y-Y2Si2O7, (001) surface plane by r2SCAN => surface energy σ 1.08 J m-2
Pd3IrNi4 (P4/mmm, no. 123), (201) surface plane by r2SCAN => work function φ 4.85 eV
Al2SrS4 (Fddd, no. 70) by r2SCAN => net spin moment 0.00 μB per atom
Hf3SmCaN5 (R3m, no. 160), oxygen dissolved at low concentration by r2SCAN => enthalpy of solution of O substituting for N -6.02 eV, enthalpy of solution of O substituting for N at the solubility limit 0.41 eV, volume change per O atom substituting for N -1.0 Å³
CuAgLu2S4 (P3m1, no. 156) by r2SCAN => atomic volume 21.0 A^3/atom
TaAu3Mg2O6 (C2/m, no. 12) by r²SCAN+U, scaled to measurement => Mn²⁺ emission energy (r2SCAN+U) 1.52 eV
monoclinic VInO4 (C2/m, no. 12) by r²SCAN+rVV10 => enthalpy of formation -2.29 eV/atom
TlNaCs2F6 (Fm-3m, no. 225), (100) surface plane by r²SCAN+rVV10 => surface energy σ 0.51 J m-2
Pt3CuO6 (Cmmm, no. 65) by r2SCAN (remark: the magnetic order is undecided) => net spin moment 0.09 μB per atom
NiCoSi4 (R-3m, no. 166), (01-15) surface plane, no spin by r2SCAN => surface energy σ 1.74 J m-2
CsSc3Ru2Sn (P4/nmm) by r2SCAN => enthalpy of formation -0.48 eV/atom
Zr14C10O2N3 (P-3m1), (0001) surface by r2SCAN => surface energy σ 0.25 J m-2
TlIn2AlS4 (C2/c) by r2SCAN => density 4.50 g cm⁻³, ΔE vs. competing phases 65 meV atom⁻¹, E_coh 3.60 eV/atom
BiKS2 (C2/m, no. 12) by r2SCAN => enthalpy of formation -0.87 eV/atom
Ho14Si3As13 (P-3m1) by r2SCAN => density 7.95 g cm⁻³, ΔE vs. competing phases 33 meV atom⁻¹, DOS at the Fermi level 0.11 per eV per atom
CdZn3S4 (I-42m) by HSE06 => calculated smallest direct band-gap energy E_g,dir 2.99 eV, calculated E_gap with SO coupling 2.97 eV [expt.: Cd0.25Zn0.75S (alloy, P63mc): band gap 3.2 eV (film, optical absorption)]